Benchmark for Tc2O5F4 (P21/c)

### Volume
| source | value | notes |
|---|---|---|
| lab | 14.42 Å³/atom | 133 K, diffraction |
| r2SCAN+rVV10 | 13.83 Å³/atom | calculated |